Computed values

fergusonite lanthanum niobate (space group C2/c, No. 15), +2.4% biaxial strain in the (001) plane
functional: r2SCAN
a: 7.585 Å
cell length b: 11.85 Å
length of lattice vector c: 5.364 Å
calculated density: 5.726 g/cm^3
mean nearest-neighbour (NN) spacing: 1.971 Å
shortest Nb nearest-neighbour distance: 1.863 Å
observed: LaNbO4 (C2/c): a = 7.358, b = 11.538, c = 5.213 Å (single crystal, single-crystal X-ray diffraction, on the paper's own axes); unstrained LaNbO4 (monoclinic, C2/c): density = 5.906 g/cm³ (powder, X-ray density, XRD unit cell)

cubic Nb$_6$IrPt (space group Pm$\bar{3}$, No. 200)
functional: TASK
electronic density of states near the Fermi level (within about 0.4 eV): 0.802 states/eV per atom

tetragonal La$_2$YSnN (space group P4/mmm, No. 123)
functional: r2SCAN
ΔE$_f$: -1.1 eV per atom

tetragonal Sr$_2$GaNbO$_6$ (space group I4/m, No. 87)
functional: HSE06
computed band gap: 5.1 eV
observed: band gap = 3.8 eV (powder, diffuse reflectance)

tetragonal TaTiNb$_4$Si$_4$ (space group P4/m, No. 83), +1% biaxial strain in the (001) plane
functional: rev-vdW-DF2
computed band gap: 0.0 eV

In3BP4 (space group Amm2)
functional: HSE06
computed min. direct gap: 0.680 eV

rhombohedral Y$_3$B$_2$ (space group R$\bar{3}$m, No. 166), on the lattice of Y3C2
functional: HSE06+D3(BJ)
remark: without LO-TO splitting
highest Γ-point phonon frequency: 510 cm-1

tetragonal TiGeO$_4$ (space group I$\bar{4}$m2, No. 119), -3.6% biaxial strain in the (110) plane
functional: PBEsol
computed min. direct gap: 2.553 eV